When A15 Ti₃Sb is calculated with OFR2, the formation energy is -0.4 eV/atom. We ran r2SCAN+rVV10 on NiCoS2 in P-4m2 (+1% uniaxial strain along [100]) and found that its density of states within about 0.4 eV of the Fermi level is 0.672 states/eV per atom, its highest zone-centre vibration of the computed cell is 343.9 cm⁻¹, its largest spin moment on one atom is 1.864 μB, its energy relative to the unstrained cell is 0.652 meV/atom and its uniaxial stress, positive in tension is 1.215 GPa. When MgPb3S2Se2 in Pmm2 is calculated with HISS, the calculated smallest direct gap is 0.827 eV and the hole mass (harmonic mean over directions) is 0.128 m_e. We ran DFT-PBEsol on Cu2O in Fd-3m and found that its formation energy is -0.2 eV/atom. In experiments on Cu2O (cuprite, Pn-3m), the formation enthalpy is -168.6 kJ/mol (298 K). When MgHfRh4Zn2 in P4/mmm is calculated with r2SCAN+SOC, the volume is 15 Å³/atom. We ran PET-OMAD-S (machine-learned potential) on rhombohedral AgCNS in R3m, rhombohedral and found that its volume is 22 Å³/atom. In the lab, AgCNS (C2/c) shows a volume of 17.71 Å³/atom (diffraction). When cubic Co₇In in Fm-3m, cubic is calculated with PET-OMat-S (machine-learned potential), the formation energy is 0.2 eV/atom. We ran SCAN+rVV10 on MoN in I4/mmm (on the lattice of CrN) and found that its density of states within about 0.4 eV of the Fermi level is 0.648 states/eV per atom.